Computed values

## NaLi2TaO4 [C2/m, #12]
PBEsol results
calculated VBM–CBM gap: 3.2 eV

## Au3Zn [I4/mmm]
vdW-DF-C09 results
calculated VBM–CBM gap: 0.0 eV

## Li2TaNbO6 [Amm2, #38], +1% biaxial strain parallel to (001), zero out-of-plane strain
revTPSS results
calculated VBM–CBM gap: 3.3 eV

## Au2In2CuSb [R3m, #160]
HSE03 results
calculated VBM–CBM gap: 0.0 eV

## IrPS [P213, #198]
HSE06 results
calculated VBM–CBM gap: 2.9 eV

## IrSn2 [I4/mcm, #140]
HSEsol+SOC results
calculated VBM–CBM gap: 0.0 eV
observed: IrSn2 (Fm-3m): band gap = 0 eV (a metal, no gap)

## Cd4HgZnSe6 [P3m1, #156]
r²SCAN results
calculated VBM–CBM gap: 0.6 eV

## InAl4NAs4 [R3m, #160], at the lattice parameters of InGa4NAs4
B1WC results
calculated VBM–CBM gap: 0.5 eV

## Sc2GaAlN4 [P2/m, #10], -1% axial strain in the [100] direction
r²SCAN results
calculated VBM–CBM gap: 1.5 eV

## Nb4VCrC2N4 [Cm, #8], (100)-plane biaxial strain: -1.5%
HSE06 results
calculated VBM–CBM gap: 0.0 eV

## MgCuP [F-43m, #216]
HSE06 results
calculated VBM–CBM gap: 1.6 eV

## Zn4HgSTe4 [R3m, #160]
PBEsol results
calculated VBM–CBM gap: 0.0 eV

## 2H-CuAlO2 [P63/mmc], -4.5% uniaxial strain along [1-100]
HSE06 results
calculated VBM–CBM gap: 3.5 eV

## Sr2H4SeS3 [Cm, #8]
mBEEF results
calculated VBM–CBM gap: 4.0 eV

## HfZr2C3 [P3m1, #156], (0001)-plane biaxial strain: -1.6%
r²SCAN results
calculated VBM–CBM gap: 0.6 eV

## Mg2Cd2Hg2TeS5 [C2, #5], -1.5% axial strain in the [010] direction
HSE06 results
calculated VBM–CBM gap: 1.6 eV

## Zr4TiGa [P4/mmm, #123]
HSE06 results
calculated VBM–CBM gap: 0.0 eV

## LiZrAsO5 [C2/c, #15]
r²SCAN0+SOC results
calculated VBM–CBM gap: 6.9 eV

## CdI2-type titanium(IV) telluride, ε = +1.5% along [1-100], all other strain components zero
rVV10 results
calculated VBM–CBM gap: 0.0 eV
observed: unstrained TiTe2 (P-3m1): band gap = 0 eV (metallic, no gap)

## HP-bismuth trioxide [P31c, #159], (10-10)-plane biaxial strain: -0.8%
HSE06 results
calculated VBM–CBM gap: 2.7 eV
observed: unstrained Bi2O3 (P21/c): band gap = 2.8 eV (approximate)

## In4AlGaP2As4 [Cm, #8], (001)-plane biaxial strain: -1.5%
PBE0 results
remark: doubtful: the k-mesh, or the interpolation on it, may be too coarse
calculated VBM–CBM gap: 1.7 eV

## InGa2AlAs4 [Amm2, #38]
HSE06 results
calculated VBM–CBM gap: 1.2 eV

## HfPt2Se3Te3 [P3m1, #156]
HSE12+SOC results
calculated VBM–CBM gap: 0.0 eV

## RbAgS [P-6m2, #187]
r²SCAN results
calculated VBM–CBM gap: 0.6 eV